As measured, unstrained Bi2O3 (α, monoclinic, P21/c) has a band gap of 2.8 eV. When alpha-Bi2O3 ((001) plane strained biaxially by +4.5%, remaining dimensions unchanged) is calculated with HSE06 hybrid DFT, the calculated band gap is 3.4 eV.
In experiments on MgTa2O6 (P42/mnm), the optical gap is 4.28 eV (at an unstated temperature, from the absorption edge in transmission, on a single crystal). We ran HSE06 hybrid DFT on MgTa2O6 in P42/mnm (-3% biaxial strain in the (001) plane) and found that its calculated band gap is 4.6 eV.
We ran r2SCAN meta-GGA on CdLaAu2Zn2 in P-3m1 (+2.25% [11-20] uniaxial strain, lateral dimensions fixed) and found that its calculated band gap is 0.0 eV.
We ran GGA-PBEsol on Au2Cu2SnBi in Fmm2 and found that its calculated band gap is 0.0 eV.
We ran DSH on Si2H4O2SSe in Pc and found that its calculated band gap is 5.5 eV.
When ZnTiO3 (R-3) is measured, the band gap is 3.1 eV. When ilmenite-type ZnTiO3 in R-3 is calculated with HSE06 hybrid DFT, the calculated band gap is 4.8 eV.
When C2H4Sb4 in Cc (at 4.5 GPa) is calculated with rVV10, the calculated band gap is 0.0 eV.
We ran rVV10 on SnPbAs2 in R3m (applied [11-20]–[1-100] shear of +1.2%) and found that its calculated band gap is 0.0 eV.
We ran r2SCAN meta-GGA on SrBiSeS in R3m and found that its calculated band gap is 0.0 eV.
We ran PBEsol+DMFT on Mn5Sn2Si in Cmmm and found that its calculated band gap is 0.0 eV.
As measured, SnS0.75Se0.25 (alloy, orthorhombic, Pnma) has a smallest direct gap of 1.2 eV (film, UV-Vis transmission). We ran GGA-PBEsol on Sn4SeS3 in Pm (remark: doubtful: the gap is so narrow that the bands may be crossed or inverted) and found that its calculated band gap is 0.1 eV.
When Ti2Ir3CuSi4 in P-4m2 is calculated with OFR2, the calculated band gap is 0.0 eV.
When C12H10CuN12 in P-1 ((001) biaxial strain, ε = -0.75%) is calculated with rVV10, the calculated band gap is 1.1 eV.
We ran r2SCAN meta-GGA on Pt2AgAuGa4 in Pm (+1% biaxial strain in the (010) plane) and found that its calculated band gap is 0.0 eV.
When Lu3RuGa2Zn3 in P-62m (with the lattice vectors of Sc3RuGa2Zn3) is calculated with SOGGA, the calculated band gap is 0.0 eV.
We ran PBEsol+DMFT on CoSCl in C2/m and found that its calculated band gap is 0.6 eV.
When CdSn4Se5 in I4/m is calculated with N12 (remark: doubtful: the gap is so narrow that the bands may be crossed or inverted), the calculated band gap is 0.0 eV.
When In3Se2S in P3m1 (at 6 gigapascals) is calculated with MS-PBEl, the calculated band gap is 1.0 eV.
We ran DFT-LDA on CuFeBi in P4/nmm (uniaxial strain ∥ [001]: +1.6%) and found that its calculated band gap is 0.0 eV.
We ran MGGAC on ZnAl2O4 spinel (applied [001]–[110] shear of +1.5%) and found that its calculated band gap is 5.0 eV.
When Ag2CuSiTe4 in I-42m is calculated with GGA-PBEsol, the calculated band gap is 0.0 eV.
We ran r2SCAN meta-GGA on CoNi7 in Fm-3m ((001) biaxial strain, ε = -1.5%) and found that its calculated band gap is 0.0 eV.
In the lab, PbS (phase not stated) at ambient pressure shows a band gap of 0.41 eV (bulk crystal). We ran HSE06 hybrid DFT on PbS in Cmcm (at 4 gigapascals) and found that its calculated band gap is 1.4 eV.
We ran HSE06 hybrid DFT on Pd5P in Cmme and found that its calculated band gap is 0.0 eV.
We ran HSE06 hybrid DFT on Ni2FeTaO6 in R3 and found that its calculated band gap is 3.4 eV.
We ran r2SCAN meta-GGA on V2WMn2 in R-3m (on the lattice of V2WMo2) (remark: doubtful) and found that its calculated band gap is 0.0 eV.
When BePbSn2As4 in I-4 is calculated with HSE12s, the calculated band gap is 0.0 eV.
We ran SCAN on GeF4 in I-43m and found that its calculated band gap is 6.5 eV.
When C2H8ClNOGe in P-1 (at 3 gigapascals) is calculated with DD-RSH-CAM, the calculated band gap is 7.5 eV.
When Ge2Si5C in P3m1 is calculated with HSE06 hybrid DFT, the calculated band gap is 0.0 eV.
When CaRhO6Br in P312 ((0001) biaxial strain, ε = -2.4%) is calculated with M11-L, the calculated band gap is 1.9 eV.
In the lab, S (Fddd) shows a band gap of 2.5 eV. When S in P3_221 is calculated with HSE06+D3, the calculated band gap is 3.5 eV.